Simulation summary

compound & space group & system & theory & result & measured \\
\hline
hexagonal Co$_3$CeB$_2$ & P6/mmm, no. 191 & - & revTPSS & formation energy -0.52 eV per atom & - \\
Eu$_3$S$_4$ (europium(II,III) sulfide) & I$\bar{4}$3d & - & r²SCAN+rVV10 & lattice constant a 8.529 Å & a = 8.532 Å (Th3P4 type) \\
ZrW$_2$O$_8$ (zirconium tungstate) & P2$_1$3 & - & r2SCAN meta-GGA & volume 17.8 Å³ per atom & volume = 17.44 Å³/atom (diffraction) \\
A15 V3Ir & Pm-3n & - & r²SCAN0 & lattice constant a 4.718 Å & a = 4.79 Å (A15) \\
AuCu3-type uranium trialuminide & - & - & BEEF-vdW & lattice constant a 4.290 Å & a = 4.287 Å (cubic) \\
α-ThSi2-type lanthanum disilicide & I4$_1$/amd & - & r2SCAN meta-GGA & lattice constant a 4.394 Å; lattice constant c 13.626 Å & a = 4.31, c = 13.8 Å (β, α-ThSi2 type) \\
CsSc(SeO$_3$)$_2$ & Pnma & - & AM05 & lattice constant a 18.015 Å; lattice constant b 5.632 Å; lattice constant c 7.127 Å & a = 17.48, b = 5.604, c = 6.992 Å (298 K, diffraction, on the paper's own axes) \\
SrHfO$_3$ (strontium hafnate) & Pnma & at the r2SCAN geometry & HISS & theoretical least direct gap 6.73 eV & SrHfO3 (Pnma): band gap = 6.1 eV (film, spectroscopic ellipsometry) \\